We ran r2SCAN meta-GGA on NbW2Mo (Pm) (-0.75% uniaxial strain along [100]) and found that its density of states within about 0.2 eV of the Fermi energy is 0.391 states/eV per atom, its ⟨v<sub>F</sub>⟩ is 7.810 10⁵ m/s, its E<sub>strained</sub> − E<sub>unstrained</sub> is 0.735 meV per atom and its uniaxial stress σ (positive in tension) is -2.060 GPa.
We ran SevenNet-l3i5 (machine-learned potential) on TbTe (terbium monotelluride) (P-6m2, #187) and found that its atomic volume is 30 A^3/atom. In experiments on TbTe (Fm-3m), the volume is 28.89 Å³/atom (diffraction).
We ran revPBE+D3(BJ) on InSbS3 (R3m) (remark: doubtful: it includes the strain energy of another functional's geometry) and found that its formation energy from the elements is -0.6 eV per atom.
When ordered VSi<sub>0.5</sub>Ge<sub>0.5</sub> (Pmmm, #47) is calculated with GGA-PBE, the atomic volume is 14 A^3/atom.
We ran HSE06 hybrid DFT on Mg<sub>2</sub>SnS<sub>3</sub> (Immm, #71) and found that its calculated lowest direct bandgap is 1.566 eV.
When CdTaVO<sub>6</sub> (P-1, #2) (P-1 ordered phase, 33% dissimilar pairs) is calculated with r2SCAN meta-GGA (remark: doubtful: it includes the strain energy of another functional's geometry), the energy relative to the Cm ordering is -13.15 meV per atom.
When Fe5B2Sn (I4/mcm) is calculated with PET-OMat-S (machine-learned potential), the bulk modulus is 151 GPa.
When MoC (P63/mmc) (at 10 GPa) is calculated with r2SCAN meta-GGA, the density of states within about 0.2 eV of the Fermi energy is 0.359 states/eV per atom and the ⟨v<sub>F</sub>⟩ is 3.714 10⁵ m/s.
When CoNi2Si6 (P-3m1) (+6.75% shear strain between [1-100] and [0001]) is calculated with GFN1-xTB (tight binding), the E<sub>strained</sub> − E<sub>unstrained</sub> is 3.114 meV per atom and the σ<sub>shear</sub> is 1.097 GPa.
We ran GGA-PBE on CdPbTe<sub>2</sub> (P3m1, #156) (lattice parameters set to CdHgTe<sub>2</sub> values) and found that its mean distance to the closest neighbouring atom is 2.869 angstrom and its average Pb-site bond length (4 nearest neighbors) is 2.998 angstrom.
When B2NP (Ima2) is calculated with GGA-PBE, the orientationally averaged effective hole mass (harmonic average) is 0.308 mₑ and the energy relative to the R3m ordering is -13.23 meV per atom.
When Ca<sub>2</sub>ZnN<sub>2</sub> (I4/mmm, #139) is calculated with r2SCAN meta-GGA (remark: without LO-TO splitting), the maximum zone-center phonon frequency (no LO-TO splitting) is 688 cm^-1.
When HfMoSe5 (I4mm) (at 2 GPa) is calculated with PET-OMat-S (machine-learned potential), the atomic volume is 39 A^3/atom.
We ran PET-MAD-S 1.6 (machine-learned potential) on ordered In<sub>0.5</sub>Al<sub>0.5</sub>Sb<sub>0.5</sub>As<sub>0.5</sub> (Pmm2, #25) (remark: without LO-TO splitting) and found that its maximum zone-center phonon frequency (no LO-TO splitting) is 327 cm^-1.
When orthorhombic tin selenide (Pnma, #62) is calculated with HSE06 hybrid DFT, the calculated lowest direct bandgap is 1.127 eV. Experiment gives it a smallest direct gap of 1.07 eV (orthorhombic (GeS-type, Pnma), single crystal, 20 K, photoreflectance).
When GaY<sub>2</sub>N<sub>3</sub> (P3m1, #156) is calculated with GGA-PBEsol, the calculated E<sub>gap</sub> is 0.6 eV.
We ran GGA-PBE on cubic strontium titanate (Pm-3m, #221) (at a pressure of 6 GPa) (remark: doubtful) and found that its orientationally averaged effective hole mass (harmonic average) is 1.095 mₑ.
When SnMoO<sub>5</sub> (Pm, #6) is calculated with GGA-PBEsol, the unit-cell parameter a is 3.805 angstrom, the lattice parameter b is 3.742 angstrom, the c-axis length is 6.678 angstrom, the density is 5.192 g/cm^3, the mean distance to the closest neighbouring atom is 1.878 angstrom and the lattice parameter β (conventional cell) is 97.54 °.
When ordered Ta<sub>1.5</sub>Nb<sub>0.5</sub>CrN<sub>3</sub> (Pm, #6) (ferromagnetic) is calculated with GGA-PBE, the unit-cell parameter a is 5.111 angstrom, the lattice parameter b is 2.858 angstrom, the c-axis length is 8.854 angstrom, the density is 10.58 g/cm^3, the mean distance to the closest neighbouring atom is 2.059 angstrom and the lattice parameter β (conventional cell) is 90.00 °.
We ran GGA-PBEsol on Ga<sub>4</sub>N<sub>3</sub>Sb (P3m1, #156) (at a pressure of 2 GPa) and found that its atomic volume is 15 A^3/atom.
We ran HSEsol on MnFe5Se6 (P-3m1) (+2.4% biaxial strain in the (0001) plane) and found that its net magnetic moment μ is 0.8 μB/atom.
We ran GW (G₀W₀@PBE) on ordered Na<sub>3</sub>OBr<sub>0.5</sub>I<sub>0.5</sub> (P4/mmm, #123) (ε<sub>biax</sub> = +1% in the (100) plane) and found that its calculated E<sub>gap</sub> is 3.2 eV.
We ran r2SCAN meta-GGA on RuIr<sub>5</sub> (C2/m, #12) and found that its shortest bond length from Ru to its first coordination sphere is 2.705 angstrom and its longest Ru bond length in the first coordination shell is 2.717 angstrom.
We ran WC on Y2Ga3AlN6 (Cm) (remark: doubtful: it includes the strain energy of another functional's geometry) and found that its formation energy from the elements is -1.1 eV per atom.